DFT-r2SCAN gives Si [Pm-3m] a cell volume per atom of 16.1 Å³ per atom. In experiments on Si (Fd-3m), the volume is 20.02 Å³/atom (298 K, diffraction).

DFT-PBE predicts that Tm<sub>9</sub>V<sub>4</sub>P [P6<sub>3</sub>/mmc] has a cell volume per atom of 23.9 Å³ per atom.

revPBE predicts that TiRh [P-6m2] has a cell volume per atom of 15.6 Å³ per atom. Measurements on TiRh (P4/mmm) find a volume of 14.60 Å³/atom (diffraction).

PBE+D3(BJ) gives YLiH2F2 [R3m] a cell volume per atom of 12.2 Å³ per atom.

DFT (LDA) gives YSc<sub>2</sub>InN<sub>4</sub> [I-4m2] a cell volume per atom of 12.1 Å³ per atom.

SevenNet-l3i5 (machine-learned potential) predicts that MnCoPd<sub>3</sub>Fe<sub>3</sub> [P-4m2] has a cell volume per atom of 13.3 Å³ per atom.

MACE-MPA-0 (machine-learned potential) gives Mg<sub>4</sub>Se<sub>3</sub>S<sub>5</sub> [P1] a cell volume per atom of 22.4 Å³ per atom.

DFT-PBE predicts that Pb5S2Se2Te [I4mm] (I4mm order with 60% unlike pairs) has a cell volume per atom of 30.7 Å³ per atom.

MACE-MPA-0 (machine-learned potential) predicts that InAlO<sub>3</sub> [R3] (-0.5% isotropic strain within the (0001) plane) has a cell volume per atom of 11.5 Å³ per atom.

DFT-PBEsol predicts that inverse spinel magnesium indium oxide [Imma] has a cell volume per atom of 12.6 Å³ per atom.

PET-OMat-S (machine-learned potential) predicts that D022 NbPd<sub>3</sub> (+1.6% isotropic strain within the (100) plane) has a cell volume per atom of 15.8 Å³ per atom. Experiment gives unstrained NbPd3 (I4/mmm) a volume of 15.01 Å³/atom (diffraction).

DFT (LDA) gives CaBe<sub>3</sub>O<sub>8</sub> [R-3] a cell volume per atom of 7.5 Å³ per atom.

DFT-PBE predicts that Pb2HfRuO6 [P4mm] has a cell volume per atom of 13.6 Å³ per atom.

SCAN gives YPb3 [Pm-3m] a cell volume per atom of 28.1 Å³ per atom. Experimentally, it has a volume of 28.05 Å³/atom (diffraction).

PET-OMat-S (machine-learned potential) predicts that Pb<sub>4</sub>BeS<sub>4</sub>Se [Cm] has a cell volume per atom of 27.1 Å³ per atom.

DFT-PBEsol gives BaSbBr [Fdd2] a cell volume per atom of 37.7 Å³ per atom.

vdW-DF-C09 gives calcite-type vanadium borate [R-3c] (↑↓↑↓ spin stacking of (0001) planes) a cell volume per atom of 8.8 Å³ per atom. Measurements on VBO3 (R-3c) find a volume of 8.64 Å³/atom (diffraction).

DFT-PBEsol gives HfGe<sub>2</sub>SiO<sub>8</sub> [P3] a cell volume per atom of 18.6 Å³ per atom.

DFT-r2SCAN predicts that hcp indium has a cell volume per atom of 26.5 Å³ per atom. In experiments on In (I4/mmm), the volume is 26.14 Å³/atom (diffraction).

DFT-PBE gives cubic SrTiO3 [Pm-3m] (at 8 GPa) a cell volume per atom of 11.7 Å³ per atom. Experiment gives SrTiO3 (Pm-3m) at ambient pressure a volume of 11.91 Å³/atom (diffraction).

DFT-PBEsol gives HfTa2C3 [I4/mmm] (-0.8% uniaxial strain along [100]) a cell volume per atom of 11.3 Å³ per atom.

DFT-PBEsol predicts that RuCo<sub>2</sub>PtSi<sub>8</sub> [P2/m] has a cell volume per atom of 13.9 Å³ per atom.

CHGNet 0.3.0 (machine-learned potential) gives BaPd<sub>5</sub> [P6/mmm] a cell volume per atom of 20.1 Å³ per atom.

SevenNet-0 (machine-learned potential) predicts that K<sub>2</sub>Au<sub>2</sub>I<sub>3</sub>Cl<sub>3</sub> [Fmm2] has a cell volume per atom of 37.1 Å³ per atom.

PBE+D3(BJ) predicts that B<sub>4</sub>N<sub>3</sub>P [P-6m2] has a cell volume per atom of 10.7 Å³ per atom.

DFT-PBEsol predicts that titanium dioxide(B) [C2/m] has a cell volume per atom of 11.8 Å³ per atom. In the lab, TiO2 (P42/mnm) shows a volume of 10.41 Å³/atom (diffraction).

DFT-PBE predicts that SbIn<sub>2</sub>Bi<sub>3</sub> [P-6m2] (+3% isotropic strain within the (10-10) plane) has a cell volume per atom of 32.8 Å³ per atom.

DFT-PBEsol predicts that BiTiO<sub>3</sub> [R3m] has a cell volume per atom of 12.1 Å³ per atom.

DFT-PBEsol gives spinel Sn3N4 [Fd-3m] a cell volume per atom of 13.3 Å³ per atom.

DFT-PBEsol gives Al<sub>5</sub>B<sub>2</sub>P<sub>7</sub> [R3m] a cell volume per atom of 17.9 Å³ per atom.

rSCAN predicts that LaFeGe<sub>3</sub> [I4mm] has a cell volume per atom of 18.7 Å³ per atom. Experimentally, it has a volume of 19.01 Å³/atom (295 K, diffraction).

DFT-r2SCAN predicts that hafnium oxide (HfO<sub>2</sub>) [Pa-3] has a cell volume per atom of 11.3 Å³ per atom. Experimentally, HfO2 (P21/c) has a volume of 11.53 Å³/atom (diffraction).